Simulation summary

compound, space group, system, method, remark, result, measured
SrLaAg2Ga2, P-3m1, -, r²SCAN, -, wavenumber of the lowest-lying optical phonon at the Brillouin zone centre (negative if imaginary) 68.62 cm-1, -
rhombohedral Ba2BiTaO6, -, "+2% biaxial strain in the (10-10) plane, other dimensions held", HSE, "doubtful: the cells may differ in a second way, such as a distortion that only some of them made, so their differences needn't come from the stated change", calculated lowest direct bandgap 3.667 eV, "Ba2BiTaO6 (R-3): band gap = 3.2 eV (film, 40 nm, optical absorption)"
Al2Ga2GeSb2Te, C2, -, r2SCAN+D3(BJ), -, volume per atom 27.5 Å3/atom, -
Li3VS2Se2, Cmm2, -, PET-MAD-S 1.6 (machine-learned potential), -, VRH shear modulus G 5.41 GPa; VRH-averaged elastic modulus E 14.24 GPa; ν_VRH 0.315; longitudinal acoustic velocity (polycrystalline average) 2.994 km/s; transverse elastic wave velocity in the polycrystal 1.555 km/s; θ_D from elastic constants 172.2 K, -
ScPdCuGe2, I-4m2, -3.6% biaxial strain in the (001) plane, GGA-PBEsol, without LO-TO splitting, highest optical phonon frequency at Γ 310 cm-1, -
Rb2PtSe2, Immm, -, r²SCAN, -, ε_s 8.5, -
In4SbP3, Pm-3m, on the lattice of In4SbAs3, GGA-PBEsol, -, density of electronic states g(E) within roughly 0.2 eV on either side of the Fermi level 0.613 states/eV per atom, -
Ti2TaAl3, Cmmm, -, r²SCAN, without LO-TO splitting, highest optical phonon frequency at Γ 326 cm-1, -
Pt7Ni2, P-31m, -, SevenNet-0 (machine-learned potential), -, wavenumber of the lowest-lying optical phonon at the Brillouin zone centre (negative if imaginary) 45.07 cm-1, -
cobalt monosilicide, Pnma, -2.4% biaxial strain in the (001) plane, r²SCAN, -, density of electronic states g(E) within roughly 0.2 eV on either side of the Fermi level 0.396 states/eV per atom; total energy per atom referenced to zero strain 15.46 meV/atom; average in-plane stress (tensile positive) -9.494 GPa, -
CsCuC2, P42/mmc, +1.5% uniaxial strain along [110], r²SCAN, -, ⟨ε_⊥⟩ -0.733 %, -
Sr2OTe, P4/nmm, -, GGA-PBEsol, -, bulk modulus B_0 47 GPa, -
GeSO, Cm, -, rVV10, -, calculated bandgap energy 0.81 eV, -
CrMn2Pt, P4/mmm, -, TM, doubtful, net spin moment 0.95 μ_B/atom, -
In3GaTe2Se2, R3m, +0.75% shear strain between [1-100] and [11-20], r2SCAN+D3(BJ), -, total energy per atom referenced to zero strain 0.126 meV/atom; tangential stress 0.171 GPa, -
ZnNiSb2, P-3m1, on the lattice of AuNiSb2, GGA-PBEsol, -, in-plane ρλ product 13.64 10⁻¹⁶ Ω m²; ρ_0λ along c 13.34 10⁻¹⁶ Ω m², -
NaBi2TaO6, R3, +3% biaxial strain in the (10-10) plane, AM05, -, total energy per atom referenced to zero strain 7.549 meV/atom; average in-plane stress (tensile positive) 2.611 GPa, -
Ca3ZnO, Pm-3m, -, DFT-LDA, -, density of electronic states g(E) within roughly 0.2 eV on either side of the Fermi level 0.725 states/eV per atom, -
KInS, P21/m, +3% biaxial strain in the (001) plane, r²SCAN, -, volume per atom 31.7 Å3/atom, -
Ca2SnO4, I4/mmm, -, PET-OMAD-S+D3(BJ) (machine-learned potential), -, volume per atom 13.4 Å3/atom, Ca2SnO4 (Pbam): volume = 13.02 Å³/atom (diffraction)
CsRbK2Cl4, P2/m, -, GGA-PBEsol, -, bulk modulus B_0 17 GPa, -
nickel metavanadate, C2/m, -, rMS-RPBEl, -, highest spin moment of any atom 1.574 μB, -
Ca2AgIn, P4/mmm, -, PET-OMat-S (machine-learned potential), without LO-TO splitting, highest optical phonon frequency at Γ 160 cm-1, -
CdAt2, R-3m, -, PET-MAD-S 1.6+D3(BJ) (machine-learned potential), without LO-TO splitting, highest optical phonon frequency at Γ 114 cm-1, -